First-principles data

Ca1 O6 Sr1 Ta2 (I-42m, no. 121)
functional: PBE
density: 7.449 g/cm³
mean distance to the nearest neighbour: 2.150 Å
lattice constant a: 5.667 Å
lattice constant c: 8.130 Å
mean distance from the Ta site to its 6 nearest neighbours: 2.035 Å

Hf1 Nb1 Si4 Zr2 (Pmmm, no. 47)
functional: PBEsol
density: 6.966 g/cm³
mean distance to the nearest neighbour: 2.670 Å
lattice constant a: 3.786 Å
lattice constant b: 4.683 Å
lattice constant c: 7.612 Å
mean distance from the Nb site to its 4 nearest neighbours: 2.649 Å

Ge1 Pd1 Ti1 (P-62m, no. 189)
functional: PBEsol
density: 8.238 g/cm³
mean distance to the nearest neighbour: 2.550 Å
lattice constant a: 6.554 Å
lattice constant c: 3.688 Å
mean distance from the Pd site to its 12 nearest neighbours: 2.791 Å
measured: a = 6.603, c = 3.7 Å (293 K, diffraction)

Hf1 Se8 Ti1 Zr2 (I-42m, no. 121)
functional: PBE
density: 6.010 g/cm³
mean distance to the nearest neighbour: 2.586 Å
lattice constant a: 6.527 Å
lattice constant c: 13.50 Å
mean distance from the Se site to its first shell of neighbours: 2.645 Å